Simulation summary

compound & space group & case & method & remark & result & expt. \\
\hline
ordered Rb$_{0.5}$K$_{0.5}$ScS$_{2}$ & P$\bar{6}$m2, #187 & - & WC & - & hole mass (harmonic mean over directions) 0.558 m_e & - \\
CsRb2LaI6 & R3 & - & GGA-PBEsol & - & formation energy -1.69 eV/atom & - \\
ZrVN$_{2}$ (zirconium vanadium nitride) & Pmma, #51 & in the unit cell of ZrTiN$_{2}$ & r²SCAN & - & magnetic moment 0.32 μB/atom & - \\
Ti-Al compound Ti$_{4}$Al$_{3}$ & P6/mmm, #191 & +4.5% shear, axes [1$\bar{1}$00] and [0001] & GGA-PBEsol & without LO-TO splitting & highest zone-center phonon 499 cm-1 & - \\
BaZnIn2Ge & Imm2 & - & HSE06 & without LO-TO splitting & highest zone-center phonon 190 cm-1 & - \\
TaV2MoO6 & R3 & at 2.5 GPa & r²SCAN+rVV10 & doubtful & magnetic moment 0.30 μB/atom & - \\
SnH$_{4}$ (tin hydride) & C2/c, #15 & at 3 gigapascals & HSE06+D3 & - & lattice constant a 8.254 Å; lattice constant b 4.045 Å; lattice constant c 8.250 Å; density 3.527 g/cm³; mean distance to the nearest neighbour 1.699 Å; shortest distance from H to its first shell of neighbours 1.698 Å & SnH4 (C2/c): a = 8.874, b = 4.547, c = 8.757 Å (5 K, neutron powder diffraction, on the paper's own axes) \\
Rb-K-Au-Bi compound Rb$_{2}$KAu$_{3}$Bi$_{2}$ & R$\bar{3}$m, #166 & - & vdW-DF-cx & - & formation energy -0.33 eV/atom & - \\